DFT results

## Na2Cu2SeTe [P-6m2]
PET-MAD-S 1.6 (machine-learned potential) results
ΔH_f: -0.66 eV per atom

## AgTlSe2 [R-3m]
HISS results
lowest q = 0 optical phonon frequency ν_opt (minus sign if imaginary): -92.58 1/cm

## full-Heusler MnCo2Al, (111) in-plane biaxial strain of +2.4%
HSE06 hybrid DFT results
remark: doubtful
lowest q = 0 optical phonon frequency ν_opt (minus sign if imaginary): 168.9 1/cm

## KNaTeBr4Cl2 [C2]
r2SCAN meta-GGA results
lowest q = 0 optical phonon frequency ν_opt (minus sign if imaginary): 17.17 1/cm

## AuNO3 [R-3c]
optB88-vdW results
harmonic average of the effective mass of holes over crystal directions: 1.424 mₑ

## Ba3Ti2Te6 [I4/mmm]
DFT (PBEsol) results
net magnetic moment μ: 0.13 μB/atom

## NbMoSe3Te [P3m1]
HSE06+D3(BJ) results
atomic volume: 20.5 Å³ per atom

## Ba6MgZnO8 [R32]
DFT (PBEsol) results
bulk modulus K: 78 GPa

## Ba2Sb2O7 [Imma], on the lattice of Sr2Sb2O7
HSE06 hybrid DFT results
lowest q = 0 optical phonon frequency ν_opt (minus sign if imaginary): 54.06 1/cm

## NaLi2BiBr6 [R3]
TASK results
harmonic average of the effective mass of holes over crystal directions: 2.196 mₑ

## Ag2CdGeSe2S2 [C2]
r²SCAN+D3(BJ) results
remark: doubtful: it includes the strain energy of another functional's geometry
ΔH_f: -0.40 eV per atom

## CaAg2Se2 [P-3m1]
vdW-DF2 results
ΔH_f: -0.90 eV per atom

## In4AlN5 [R3m], -4.5% uniaxial strain along [1-100], other dimensions held
r2SCAN meta-GGA results
nearest-neighbor distance averaged over all atoms: 2.041 Å
shortest bond length from N to its first coordination sphere: 1.843 Å
longest center-to-vertex distance in the N coordination polyhedron: 2.165 Å

## LiFeZrSnO6 [R3]
HSE06 hybrid DFT results
remark: not the ground state
largest normal-mode wavenumber at the simulation cell's Brillouin-zone center: 685.6 1/cm
maximum local spin moment: 4.189 μ_B
ΔH_mix relative to LiFeSn2O6 (R3) and LiFeZr2O6 (R3): 21.00 meV per atom

## SnGeHfO6 [P312]
evGW0@r²SCAN results
calculated direct band gap: 4.029 eV

## NiZnSi [Pmmm]
DFT-LDA results
density of electronic states g(E) within roughly 0.2 eV on either side of the Fermi level: 0.410 states/eV per atom
mean Fermi speed: 6.588 10⁵ m/s

## Lu2S3 [P2_1/m]
HSE06 hybrid DFT results
calculated energy band gap: 2.91 eV
experimental value: Lu2S3 (R-3c): band gap 3.2 eV

## MgCd2S3 [Cmc2_1]
r2SCAN meta-GGA results
remark: without LO-TO splitting
highest phonon wavenumber at q = 0 (without LO–TO splitting): 341 1/cm

## BaBiAsO6 [P312]
DFT-LDA results
polycrystalline shear modulus in the Voigt-Reuss-Hill approximation: 40.94 GPa
VRH-averaged elastic modulus E: 108.1 GPa
c11: 203.2 GPa
c12: 108.1 GPa
c13: 57.40 GPa

## Zr2VC3 [P4/mmm]
HSE06 hybrid DFT results
calculated energy band gap: 0.00 eV

## YAgSe2 [P3m1]
DFT (PBEsol) results
directionally averaged long-wavelength refractive index: 2.939

## Nb2WZn [P4/mmm]
HSE06 hybrid DFT results
density of electronic states g(E) within roughly 0.2 eV on either side of the Fermi level: 0.266 states/eV per atom
mean Fermi speed: 4.632 10⁵ m/s
polycrystalline shear modulus in the Voigt-Reuss-Hill approximation: 85.13 GPa
VRH-averaged elastic modulus E: 222.4 GPa
c11: 330.0 GPa
c12: 148.7 GPa

## AgInSeS [Pm]
r2SCAN meta-GGA results
average distance between S and its 4 nearest neighbours: 2.533 Å
average distance between Se and its 4 nearest neighbours: 2.650 Å

## AgCuGa4 [P4/mmm]
vdW-DF-cx results
density of electronic states g(E) within roughly 0.4 eV on either side of the Fermi level: 0.299 states/eV per atom